DFT results

RbLi2F3 (Immm, orthorhombic) | SevenNet-l3i5 (machine-learned potential) | volume: 13.1 Å³ per atom
KAlSeTe (I2_12_12_1, orthorhombic), under uniaxial strain of +3.6% in the [010] direction | hybrid DFT (HSE06) | volume: 33.2 Å³ per atom
In3SbS2 (Fmmm, orthorhombic) | PET-OMAD-S (machine-learned potential) | volume: 23.9 Å³ per atom
La2NiZn (Amm2, orthorhombic), pressurized to 6 GPa | OFR2 | volume: 21.8 Å³ per atom
TaTi3C2N2 (I4/mmm, tetragonal) | GFN1-xTB (tight binding) | volume: 9.0 Å³ per atom
RbAg3TeSe (P3m1, trigonal) | DFT-LDA | volume: 29.7 Å³ per atom
ScAu2Sn (I4/mmm, tetragonal) | DFT (r2SCAN) | volume: 19.6 Å³ per atom
Ca4Sn2TeSe5 (C2/m) | MACE-MPA-0 (machine-learned potential) | volume: 28.4 Å³ per atom
ScPd2Al3 (P6/mmm, hexagonal) | DFT (r2SCAN) | volume: 16.6 Å³ per atom
AlSe (R-3m) | HSE06+D3(BJ) | volume: 23.8 Å³ per atom
NiAlGe (F-43m, cubic), pressurized to 16 GPa | N12 | volume: 13.0 Å³ per atom
VNb2 (I4/mmm, tetragonal) | DFT (PBEsol) | volume: 16.0 Å³ per atom
LiSrCuF6 (P312, trigonal), under uniaxial strain of +2.25% in the [1-100] direction | r2SCAN+D4 | volume: 13.1 Å³ per atom
LiLa2TaS4O2 (P1) | vdW-DF2 | volume: 21.5 Å³ per atom
BaSeBr (Immm), -3% uniaxial strain along [010] | DFT (r2SCAN) | volume: 36.6 Å³ per atom
L12 titanium trialuminide (Pm-3m, cubic), +1% (001) biaxial strain | HSE03 | volume: 15.7 Å³ per atom
KTlSe2 (I4/mcm) | DFT (PBEsol) | volume: 28.4 Å³ per atom
zinc metagermanate (ZnGeO3) (Amm2, orthorhombic), under uniaxial strain of +0.8% in the [010] direction | rigid-ion Morse (force field) | volume: 14.0 Å³ per atom
MgIn2ZrN4 (I-42m, tetragonal) | DFT (PBEsol) | volume: 14.8 Å³ per atom
KBeSb (P-6m2, hexagonal) | PET-OMAD-S (machine-learned potential) | volume: 27.0 Å³ per atom
BeZn3SeTe3 (Cm, monoclinic) | r2SCAN+SOC | volume: 25.6 Å³ per atom
GdYIr3Ga (R3m, rhombohedral) | SevenNet-l3i5 (machine-learned potential) | volume: 18.3 Å³ per atom
ordered Ge0.5Sn0.5S (C2/m, monoclinic) | PET-OMat-S (machine-learned potential) | volume: 22.8 Å³ per atom
AlN (Fm-3m), +0.5% biaxial strain in the (001) plane | vdW-DF3-opt1 | volume: 8.4 Å³ per atom; vs experiment: unstrained AlN (P63mc): volume 10.43 Å³/atom (diffraction)